Simulation summary

crystal  symmetry  method  cell volume per atom [Å3/atom]  expt.
CaZnSi (calcium zinc silicide)  I4$_1$md, No. 109  r2SCAN meta-GGA  21  -
Ba$_4$Bi$_2$O (barium bismuth oxide)  I4/mmm, No. 139  r2SCAN meta-GGA  38  -
BiB$_3$S$_6$  P2$_1$/c, No. 14  r2SCAN+rVV10  22  -
Re3B  Cmcm  r2SCAN meta-GGA  12  volume 12.21 Å³/atom (diffraction)
GeBrCl  Pc, No. 7  optB86b-vdW  28  -
Zn7Sb2  R-3m  r2SCAN+rVV10  19  -
NbMoO$_5$(ClO$_2$)  P1, No. 1  r2SCAN+rVV10  14  -
LiYAl2  P4/mmm  r2SCAN meta-GGA  20  -
PtSeS  P2$_1$2$_1$2$_1$, No. 19  r2SCAN+rVV10  21  -
SrPbO$_3$ (strontium lead oxide)  R$\bar{3}$, No. 148  HSE06 hybrid DFT  16  SrPbO3 (Pnma): volume 14.54 Å³/atom (diffraction)
Li$_2$ClF$_3$  C2/m, No. 12  r2SCAN+rVV10  11  -
Mg$_3$GeS$_4$  R3m, No. 160  HSE06 hybrid DFT  18  -
NaAlSnSe$_4$ (sodium aluminum tin selenide)  I$\bar{4}$, No. 82  r2SCAN+rVV10  29  -
beta-PbO  -  r2SCAN meta-GGA  20  volume 19.08 Å³/atom (diffraction)
Ta$_3$CAs  Cmcm, No. 63  r2SCAN meta-GGA  15  -
intermetallic LiAuZn$_2$  Fm$\bar{3}$m, No. 225  BEEF-vdW  16  -
SnGeO$_3$  R$\bar{3}$, No. 148  HSE06 hybrid DFT  16  -
Nd$_3$CuSnS$_7$ (neodymium copper tin sulfide)  P6$_3$, No. 173  DFT (PBEsol)  22  -
Sr$_2$CuZnSi$_2$ (strontium copper zinc silicide)  P$\bar{6}$m2, No. 187  DFT (PBEsol)  23  -
Sc$_3$Ni$_{15}$Rh$_5$P$_6$ (scandium nickel rhodium phosphide)  R3m, No. 160  r2SCAN meta-GGA  12  -
LiMg$_2$CoO$_4$ (lithium magnesium cobalt oxide)  Cmmm, No. 65  r2SCAN+rVV10  9  -
CaSc$_2$S$_4$ (calcium scandium sulfide)  Cmcm, No. 63  r2SCAN+rVV10  21  CaSc2S4 (Pnma): volume 20.63 Å³/atom (diffraction)
Ta$_2$CN  P6$_3$/mmc, No. 194  r2SCAN meta-GGA  11  -
PbZr(AsO$_4$)$_2$  C2/m, No. 12  r2SCAN meta-GGA  15  -